Simulation summary

BaAg2ZrTe4 in Cmm2, #35, at 1 GPa by DFT-PBE -> longest Te–X distance (X = first-shell neighbor) 3.002 angstrom, volume change -4.861 %
Rb2TaNbO6 in Pm, #6 by DFT-r2SCAN -> directionally averaged hole effective mass (harmonic mean) 1.661 m0
Ga3B3N5As in Cm, #8, +1.6% uniaxial strain along [100] by DFT-PBEsol -> volume 11 Å³ per atom
Pb3HfZr2O9 in Cmmm, #65 by DFT-PBEsol -> volume 14 Å³ per atom
kesterite Cu2ZnSnSe4 in I-4 by DFT-PBEsol -> volume 23 Å³ per atom [measured: Cu2ZnSnSe4 (I-42m): volume 22.93 Å³/atom (diffraction)]
Sc2GaAlO6 in R3, #146 by DFT (LDA) (remark: doubtful) -> average electron effective mass 1.31 m0
GaAlO3 in R-3c, #167, on the lattice of InAlO3 by DFT-PBEsol -> average electron effective mass 0.25 m0
BaPtGe in P213, #198 by DFT-PBEsol -> D(E) averaged from about 0.4 eV below to about 0.4 eV above EF 0.273 states/eV per atom
Cd3MnTe4 in Pmm2, +1.5% biaxial strain in the (001) plane by DFT (LDA) -> net magnetic moment μ 0.0 Bohr magnetons per atom
CdTe by DFT-PBEsol -> calculated energy gap 0.5 eV [measured: band gap 1.45 eV (bulk)]
BeCd2HgTe4 in Pmm2, #25 by DFT (LDA) -> formation energy from the elements -0.2 eV per atom
IrRh in P4/mmm, #123, -2.25% biaxial strain in the (001) plane, other dimensions held by DFT-PBE -> average distance from each atom to its closest neighbor 2.658 angstrom, shortest bond length from Ir to its first coordination sphere 2.658 angstrom, longest Ir–X distance (X = first-shell neighbor) 2.693 angstrom
Na3SbS4 in I-43m, #217, +2.25% shear strain between [001] and [110] by MACE-MPA-0+D3(BJ) (machine-learned potential) -> strain energy Es 0.203 meV/atom, shearing stress 0.129 GPa
SrBPF10 in P-62m by DFT-PBE -> crystal density 2.961 g/cc, average distance from each atom to its closest neighbor 1.616 angstrom, a-axis length 10.17 angstrom, lattice parameter c 5.996 angstrom, average distance from the Sr site to its 9 nearest neighbors 2.595 angstrom
WMo3S8 in Imm2, #44, -0.8% biaxial strain in the (010) plane by PBE+D3(BJ) -> directionally averaged hole effective mass (harmonic mean) 0.734 m0, strain energy Es 2.220 meV/atom, average in-plane stress (tensile positive) -2.375 GPa
NiS in Fm-3m, #225, +1.5% uniaxial strain along [111] by PET-OMat-S (machine-learned potential) -> strain energy Es 0.528 meV/atom, σ (uniaxial, tension positive) 0.921 GPa
Ga3AlO6 in R3, +1.6% biaxial strain in the (0001) plane, other dimensions held by DFT-r2SCAN -> average distance from each atom to its closest neighbor 1.925 angstrom, shortest bond length from Ga to its first coordination sphere 1.938 angstrom, longest Ga–X distance (X = first-shell neighbor) 2.112 angstrom
CdGeFe2O5 in P21/m, #11 by PBE+U -> largest on-site spin moment 3.760 μB
NiFe in R-3m by WC -> D(E) averaged from about 0.2 eV below to about 0.2 eV above EF 1.065 states/eV per atom, near-EF spin polarization -64.41 %, largest on-site spin moment 2.637 μB [measured: NiFe (alloy, Fm-3m): ordered moment 2.6 μB (for Fe, neutron diffuse scattering)]
PbI2, free-standing 2D crystal, -1% biaxial strain in its plane by PBE+D3(BJ) -> lowest zone-centre optic mode frequency (negative when imaginary) 64.35 cm^-1
rock-salt RbCl in Fm-3m by DFT-r2SCAN -> formation energy from the elements -2.2 eV per atom [measured: formation enthalpy -435.4 kJ/mol (B1, 298.15 K)]
HfMo2N3 in P63/mmc, #194 by DFT-PBE -> formation energy from the elements -0.7 eV per atom
Sn2Si3 in C2/m, #12 by TPSS (remark: doubtful: it includes the strain energy of another functional's geometry) -> formation energy from the elements 0.1 eV per atom
CaPdCoAs2 in P-4m2, #115 by DFT-PBE -> D(E) averaged from about 0.4 eV below to about 0.4 eV above EF 0.651 states/eV per atom, largest on-site spin moment 1.304 μB